We ran GGA-PBE on Pd<sub>3</sub>Co [Pm-3m] and found that its cell volume per atom is 14 Å³ per atom.

We ran HSE on alpha-Sr3P2O8 [R-3m] and found that its calculated widest band gap in the vicinity of the Fermi level is 7.326 eV and its calculated highest occupied to lowest unoccupied eigenvalue gap is 7.326 eV.

When Au<sub>2</sub>Ni<sub>3</sub>Fe<sub>3</sub> [P2/m] is calculated with PET-OMat-S (machine-learned potential), the compression modulus is 161 GPa.

When a (110)-oriented slab of HgSe (about 9 Å thick, with S for the outermost Se) is calculated with LAK, the ionization energy is 5.7 eV.

When a 2D form of 4H-SnS<sub>2</sub> (2 layers) is calculated with RPBE+D3, the ionization energy is 6.7 eV. Experimentally, SnS2 (P-3m1) has an ionisation energy of 6.44 eV (single crystal, 300 K, slight surface contamination, possible band bending, XPS).

When Al<sub>5</sub>GaPSb<sub>2</sub>As<sub>3</sub> [Pm] is calculated with GW (G₀W₀@PBE), the calculated E<sub>gap</sub> is 1.2 eV.

We ran MACE-MPA-0 (machine-learned potential) on CuCoSbAs [P3m1] and found that its elastic stiffness constant C<sub>44</sub> is 25.02 GPa, its Poisson's ratio (Voigt–Reuss–Hill average) is 0.349, its polycrystalline P-wave velocity is 4.295 km/s, its transverse wave speed c<sub>T</sub> in a polycrystalline solid is 2.067 km/s and its θ<sub>D</sub>^el is 271.6 K.

When a neutral Ga-on-Sb antisite (site 2 of 2) in Ga5As3Sb2 [Cm] (30-atom cell, from the pure elements) is calculated with GGA-PBE, the defect formation energy is 1.2 eV.

We ran GGA-PBE on a (11-20)-oriented hexagonal perovskite MgCsCl<sub>3</sub> surface (7.4 Å film) and found that its calculated lowest direct band-gap energy E<sub>dir</sub> is 4.764 eV. When bulk MgCsCl3 (P63/mmc) is measured, the band gap is 8.5 eV.

When the (0001) surface of quartz (SiO<sub>2</sub>) [P3<sub>2</sub>21] (7.3 Å film) is calculated with HSE06@PBE, the calculated E<sub>gap</sub> is 5.5 eV. When bulk SiO2 (quartz, P3121) is measured, the band gap is 9.0 eV (approximate).

We ran DFT-LDA on ScYLa<sub>2</sub>Be<sub>4</sub>O<sub>10</sub> [P1] (remark: doubtful: it includes the strain energy of another functional's geometry) and found that its ΔH<sub>f</sub> is -3.5 eV atom⁻¹.

When YLaCl<sub>6</sub> [P-6] is calculated with GGA-PBE, the average high-frequency dielectric constant is 3.897, the n<sub>∞</sub> (orientational average) is 1.974 and the Δn (n<sub>e</sub> − n<sub>o</sub>) is 0.086.

We ran r²SCAN on the (010) surface of GaAlN2 [Cm] (7.9 Å film) and found that its electron affinity is 3.4 eV.

When ordered CsPbBr<sub>0.5</sub>Cl<sub>2.5</sub> [I4/mmm] is calculated with PET-MAD-S 1.6+D3(BJ) (machine-learned potential), the compression modulus is 25 GPa.

We ran r²SCAN on a neutral vacant platinum site (VPt) in Bi<sub>4</sub>Pt<sub>3</sub>La<sub>3</sub> [I-43d] (40-atom cell, from the pure elements) and found that its defect formation energy is 1.2 eV.

When Nb8As7P [P1] is calculated with GGA-PBEsol (remark: doubtful: it includes the strain energy of another functional's geometry), the ΔH<sub>f</sub> is -0.8 eV atom⁻¹.

When SnCs<sub>2</sub>Br<sub>3</sub>Cl<sub>3</sub> [Fmm2] is calculated with DFT-LDA, the electron band mass is 0.34 m₀.

We ran HSE06@PBE on a (001)-oriented cubic RuSe<sub>2</sub> surface (8.9 Å film) and found that its ionization energy is 5.5 eV.

When a neutral vacant gallium site (VGa) in GaP (32-atom cell) is calculated with r²SCAN, the avg. 1NN radial relaxation around the defect (+ outward, − inward) is -0.069 Å and the maximum change in position of a host atom is 0.069 Å.

When a 2D form of YLaO<sub>2</sub>I<sub>2</sub> [Imma] (1 layer) is calculated with PBE+D3(BJ), the energy of cleavage is 0.3 J/m².

When NaLaZr2O6 [Imm2] is calculated with GGA-PBEsol, the calculated E<sub>gap</sub> is 3.8 eV.

We ran revPBE on a (001)-oriented AlNb<sub>4</sub>Te<sub>8</sub> surface [F-43m] (11.2 Å film) and found that its WF is 4.7 eV.

We ran GGA-PBE on a 2D form of InTe [R3m] (2 layers) (remark: doubtful: it includes the strain energy of another functional's geometry) and found that its energy of cleavage is 0.0 J/m².

We ran r²SCAN+SOC on the (11-20) surface of PbSi7 [R3m] (9.9 Å film) (remark: doubtful: it includes the strain energy of another functional's geometry) and found that its surface energy per unit area is 1.3 J/m².